Calculated properties

monoclinic Y$_4$CNS$_2$ (P2/m, No. 10) (+1.6% (001) biaxial strain, out-of-plane dimension fixed) was studied in HSE06, where its electronic density of states near the Fermi level (within about 0.2 eV) equals 0.198 states/eV per atom, its E(ε) − E(0) equals 8.204 meV atom⁻¹ and its mean in-plane stress (negative in compression) equals 4.407 GPa. trigonal RuCo$_2$TiSi$_5$ (P3m1, No. 156) was studied in MS-PBEl, where its electronic density of states near the Fermi level (within about 0.2 eV) equals 0.422 states/eV per atom. tetragonal SnNi$_2$Co (P4/mmm, No. 123) was studied in v2-sregTM, where its electronic density of states near the Fermi level (within about 0.2 eV) equals 0.495 states/eV per atom, its avg. Fermi velocity v$_F$ equals 2.440 10⁵ m/s, its spin polarization near E$_F$ equals -50.97 % and its maximum site-projected spin moment equals 0.873 μB. Within r2SCAN, ZrScNi7 (Cm) is found to have an electronic density of states near the Fermi level (within about 0.2 eV) of 0.840 states/eV per atom. Within PBEsol, tetragonal GaCo$_2$Mn$_4$Si (P-4m2, No. 115) ((001) biaxial strain, ε = -1.2%) (remark: doubtful) is found to have an electronic density of states near the Fermi level (within about 0.2 eV) of 0.515 states/eV per atom, a spin polarization near E$_F$ of 90.32 %, a maximum site-projected spin moment of 2.591 μB, an E(ε) − E(0) of 2.566 meV atom⁻¹ and a mean in-plane stress (negative in compression) of -3.216 GPa. Within LDA, NaVS2 (R3m) (+2% uniaxial strain along [11-20]) (remark: not the ground state) is found to have an electronic density of states near the Fermi level (within about 0.2 eV) of 0.972 states/eV per atom, an avg. Fermi velocity v$_F$ of 0.952 10⁵ m/s, a spin polarization near E$_F$ of 97.33 % and a maximum site-projected spin moment of 2.136 μB. orthorhombic CoW$_2$ (Cmcm, No. 63) was studied in HSE06, where its electronic density of states near the Fermi level (within about 0.2 eV) equals 0.403 states/eV per atom. trigonal MnTa$_2$S$_2$Se$_4$ (P3m1, No. 156) was studied in r2SCAN+rVV10 (remark: doubtful: the cells may be in different spin or electronic states, so their differences needn't come from the stated change), where its electronic density of states near the Fermi level (within about 0.2 eV) equals 0.365 states/eV per atom and its spin polarization near E$_F$ equals -7.91 %. Within WC, trigonal Al$_3$Pt$_2$ (P-3m1, No. 164) (-1.2% uniaxial deformation along [0001]) is found to have an electronic density of states near the Fermi level (within about 0.2 eV) of 0.177 states/eV per atom. Within optB88-vdW, Pt3AgCu4 (Pmm2) (-3% uniaxial strain along [010], other dimensions held) is found to have an electronic density of states near the Fermi level (within about 0.2 eV) of 0.454 states/eV per atom. Within r2SCAN+SOC, ThCuPO (P4/nmm) (+2% biaxial strain in the (110) plane) is found to have an electronic density of states near the Fermi level (within about 0.2 eV) of 0.034 states/eV per atom. orthorhombic AlAuZr (Imma, No. 74) was studied in AM05 (remark: doubtful: the average over energy may be far from the value at the Fermi level itself, and can even change the other way), where its electronic density of states near the Fermi level (within about 0.2 eV) equals 1.153 states/eV per atom. trigonal Zn$_2$Rh$_3$As (P-3m1, No. 164) (lattice fixed to that of Rh$_3$Zn$_2$Sb) was studied in HSE06, where its electronic density of states near the Fermi level (within about 0.2 eV) equals 0.232 states/eV per atom. tetragonal Al$_5$Pt$_2$Ta (I4/mmm, No. 139) (lattice fixed to that of TaNi$_2$Al$_5$) was studied in HSE06, where its electronic density of states near the Fermi level (within about 0.2 eV) equals 0.306 states/eV per atom. Within r2SCAN, tetragonal CuAuPt$_4$Co$_2$ (P4mm, No. 99) ((110) biaxial strain, ε = +1.5%) is found to have an electronic density of states near the Fermi level (within about 0.2 eV) of 0.722 states/eV per atom, a spin polarization near E$_F$ of -50.04 %, a maximum site-projected spin moment of 2.253 μB, an E(ε) − E(0) of 3.304 meV atom⁻¹ and a mean in-plane stress (negative in compression) of 2.167 GPa. trigonal CuNiIr$_4$ (P3m1, No. 156) (lattice fixed to that of Co$_4$NiCu) was studied in SCAN, where its electronic density of states near the Fermi level (within about 0.2 eV) equals 0.854 states/eV per atom. PdPtSi2 (P4mm) (+1% uniaxial strain along [100], other dimensions held) was studied in PBEsol, where its electronic density of states near the Fermi level (within about 0.2 eV) equals 0.191 states/eV per atom, its avg. Fermi velocity v$_F$ equals 7.316 10⁵ m/s, its E(ε) − E(0) equals 1.026 meV atom⁻¹ and its uniaxial stress (tension positive) equals 2.249 GPa. orthorhombic CrNb$_3$ (Immm, No. 71) was studied in PBEsol, where its electronic density of states near the Fermi level (within about 0.2 eV) equals 1.081 states/eV per atom, its avg. Fermi velocity v$_F$ equals 4.170 10⁵ m/s, its shear modulus (VRH average) equals 23.17 GPa, its isotropic Young's modulus in the Voigt–Reuss–Hill (VRH) scheme equals 66.88 GPa, its ΔE (vs. C2/m phase) equals 0.21 meV atom⁻¹ and its Hill-averaged Poisson ratio equals 0.443. cubic MoTa$_2$Ti (F-43m, No. 216) was studied in rMS-RPBEl, where its electronic density of states near the Fermi level (within about 0.2 eV) equals 1.462 states/eV per atom, its avg. Fermi velocity v$_F$ equals 4.651 10⁵ m/s and its ΔE (vs. Immm phase) equals 68.00 meV atom⁻¹. tetragonal Co$_2$RbSe$_2$ (I4/mmm, No. 139) was studied in PBEsol+SOC, where its electronic density of states near the Fermi level (within about 0.2 eV) equals 0.819 states/eV per atom, its maximum site-projected spin moment equals 0.779 μB and its largest absolute orbital contribution to an atom's magnetic moment equals 0.018 μB. When it is measured, the ordered moment is 0.59 μB (single crystal, for Co, SQUID-VSM magnetisation). hexagonal Al$_3$Rh (P6$_3$/mmc, No. 194) was studied in PBEsol, where its electronic density of states near the Fermi level (within about 0.2 eV) equals 0.213 states/eV per atom. Within HSE06+D3(BJ), trigonal Zr$_3$S$_2$Se$_2$Te$_2$ (P3m1, No. 156) (lattice fixed to that of Mo$_3$S$_2$Se$_2$Te$_2$) is found to have an electronic density of states near the Fermi level (within about 0.2 eV) of 0.337 states/eV per atom. Cu2PbS2Te (Imm2) (at 1 GPa) was studied in vdW-DF3-opt2, where its electronic density of states near the Fermi level (within about 0.2 eV) equals 0.715 states/eV per atom. Within LDA, cubic bismuth monotelluride (Fm-3m, No. 225) is found to have an electronic density of states near the Fermi level (within about 0.2 eV) of 0.767 states/eV per atom and an avg. Fermi velocity v$_F$ of 12.14 10⁵ m/s. rhombohedral ordered Sn$_{0.5}$Si$_{0.5}$C (R3m, No. 160) was studied in vdW-DF, where its electronic density of states near the Fermi level (within about 0.2 eV) equals 0.208 states/eV per atom. orthorhombic IrNb$_5$ (Cmmm, No. 65) (at 4 GPa) was studied in LDA (VWN), where its electronic density of states near the Fermi level (within about 0.2 eV) equals 0.598 states/eV per atom. tetragonal NiMnCoFe$_3$ (P4mm, No. 99) ((001) biaxial strain, ε = -0.8%) was studied in optB86b-vdW, where its electronic density of states near the Fermi level (within about 0.2 eV) equals 1.392 states/eV per atom, its spin polarization near E$_F$ equals -27.07 % and its maximum site-projected spin moment equals 2.667 μB. trigonal GaCrVC (P-3m1, No. 164) was studied in OFR2, where its electronic density of states near the Fermi level (within about 0.2 eV) equals 0.561 states/eV per atom. trigonal ScMnSb$_2$ (P-3m1, No. 164) was studied in r2SCAN, where its electronic density of states near the Fermi level (within about 0.2 eV) equals 0.447 states/eV per atom, its avg. Fermi velocity v$_F$ equals 5.179 10⁵ m/s, its spin polarization near E$_F$ equals 65.61 %, its shear modulus (VRH average) equals 34.66 GPa, its isotropic Young's modulus in the Voigt–Reuss–Hill (VRH) scheme equals 87.78 GPa and its C$_{11}$ equals 94.47 GPa. rhombohedral Ga$_4$NiRu$_3$ (R-3m, No. 166) (lattice fixed to that of Ru$_3$PtGa$_4$) was studied in PBEsol, where its electronic density of states near the Fermi level (within about 0.2 eV) equals 0.360 states/eV per atom. Within r2SCAN+rVV10, orthorhombic Cu$_2$Se$_3$ (Cmcm, No. 63) ((010) biaxial strain, ε = +1.6%) is found to have an electronic density of states near the Fermi level (within about 0.2 eV) of 0.484 states/eV per atom, an E(ε) − E(0) of 2.208 meV atom⁻¹ and a mean in-plane stress (negative in compression) of 1.103 GPa. Within LDA+U, trigonal Cu$_2$UAs$_2$ (P-3m1, No. 164) is found to have an electronic density of states near the Fermi level (within about 0.2 eV) of 1.188 states/eV per atom, a spin polarization near E$_F$ of 99.28 % and a maximum site-projected spin moment of 1.942 μB.